Computed values

compound; symmetry; system; lab value; theory; remark; result
BiTi2SbO6; #8; -; -; PET-OMat-S (machine-learned potential); -; bulk modulus 57 GPa
hcp Zn; -; under uniaxial strain of +1% in the [0001] direction; -; PET-OMat-S (machine-learned potential); -; lowest optical phonon frequency at Γ (imaginary shown as negative) 63.03 cm^-1
HgIn2As2Br2; C2; -; -; PBE; doubtful; direction-averaged hole mass mh (harmonic mean) 1.126 m_e
CrTaTe4; -; freestanding sheet; -; PBE; -; total magnetic moment per atom 0.4 Bohr magnetons per atom
Sc2GaAlSe6; #146; -; -; PBEsol; -; bulk modulus 52 GPa
TlSrHg2; #225; same cell size and shape as NaSrHg2; -; PET-OMAD-S (machine-learned potential); -; lowest optical phonon frequency at Γ (imaginary shown as negative) 55.39 cm^-1
Ta2CS; #38; +0.8% isotropic strain within the (001) plane; -; MACE-MPA-0 (machine-learned potential); -; "total energy per atom referenced to zero strain 1.121 meV/atom; mean in-plane stress (negative in compression) 1.551 GPa"
SrAlSn; #187; same cell size and shape as SrAlGe; -; PBEsol; -; "avg. NN distance rNN 2.783 Å; avg. NN distance at the Sn site (3 neighbors) 2.475 Å"
SnWS3Se; -; freestanding sheet; -; PBE; doubtful; work function φ 5.5 eV
γ-AlH3; -; (010) plane strained biaxially by -4.5%, remaining dimensions unchanged; unstrained AlH3 (R-3c): optical gap 3.72 eV (powder, UV-vis diffuse reflectance absorption edge); HSE06@PBE; -; computed energy gap 4.4 eV
MgZnAl4O8; #8; -1.5% isotropic strain within the (001) plane; -; r²SCAN; -; volume 10 Å^3/atom
In3GaSe4; #156; -; -; PBE+D3(BJ); -; "single-crystal elastic constant C33 35.13 GPa; single-crystal elastic constant C44 10.47 GPa; Poisson's ratio (Voigt–Reuss–Hill average) 0.258"
SnWO5; #38; +1% isotropic strain within the (010) plane; -; MACE-MPA-0 (machine-learned potential); -; volume 15 Å^3/atom
NdNiP; P63/mmc; -; -; PBE; -; volume 18 Å^3/atom
SbP; -; freestanding sheet; -; r²SCAN+D3(BJ); doubtful; ionization potential 4.5 eV
defect chalcopyrite HgGa2Te4; I-4; -; a = 6.005 Å (tetragonal defect chalcopyrite type), density 6.481 g/cm³ (tetragonal defect chalcopyrite type, X-ray density); PBEsol; -; "lattice constant a 6.089 Å; cell length c 11.80 Å; ρ 6.458 g/cc; avg. NN distance rNN 2.662 Å"
SnSi5C6; #8; under uniaxial strain of +1.5% in the [001] direction; -; GFN1-xTB (tight binding); -; computed lowest direct band-gap energy E_dir 2.806 eV
PbSi5Ge4C2; #8; +1.5% isotropic strain within the (001) plane; -; PBEsol; -; volume 19 Å^3/atom
Cs6FeGe2O8; P-1; -; -; PBE+U; -; E_form -1.9 eV atom⁻¹
Pb3TeO6; #11; -; -; r²SCAN+rVV10; -; computed lowest direct band-gap energy E_dir 1.556 eV
Cu3V2O8; #2; -; -; PBE+U; -; "lattice constant a 5.171 Å; lattice parameter b 6.311 Å; cell length c 6.549 Å"
MnTe; -; freestanding sheet, same cell size and shape as CuTe; -; PBEsol; -; "avg. NN distance rNN 2.507 Å; thickness t measured between outermost atomic centres 3.610 Å; avg. NN distance at the Mn site (8 neighbors) 2.552 Å"
Cu3Au-type VPt3; -; -; VPt3 (phase not stated): ordered moment 1 μB (for V, 1.7 K, atomically ordered); PBEsol; -; "single-crystal elastic constant C12 214.8 GPa; single-crystal elastic constant C44 154.6 GPa; max. atomic spin moment ms 1.377 μB; Poisson's ratio (Voigt–Reuss–Hill average) 0.303; speed of sound (longitudinal, polycrystalline) 4.924 km s⁻¹; vt (polycrystal) 2.619 km s⁻¹"
Hf2Mo2CN3; #166; -; -; optB88-vdW; -; average DOS within approximately ±0.2 eV of the Fermi level 0.455 states/eV per atom
GaB3N2P2; R3m; -; -; rev-vdW-DF2; -; "lattice constant a 3.078 Å; cell length c 30.23 Å; ρ 3.859 g/cc; avg. NN distance rNN 1.724 Å"
CuAu-ordered GaAlAs2; P-4m2; -; -; LDA; doubtful; average high-frequency dielectric constant 11.55
Ti4CN3; #221; under an applied pressure of 5 GPa; -; PBEsol; -; average DOS within approximately ±0.2 eV of the Fermi level 0.356 states/eV per atom
Li4PdCdIn2; #160; -; -; PET-OMAD-S (machine-learned potential); -; volume 17 Å^3/atom
Pt7FeNi8; #69; -; -; PBE; -; total magnetic moment per atom 0.7 Bohr magnetons per atom
MgZn2S2Se; #156; under an applied pressure of 3 GPa; -; LAK; -; computed energy gap 2.9 eV
In2HfSiO7; Cm; -; -; HSE06@PBE; -; computed lowest direct band-gap energy E_dir 4.402 eV
infinite-layer SrFeO2; -; (001)-layered antiferromagnetic order; -; PBE; -; total magnetic moment per atom 0.0 Bohr magnetons per atom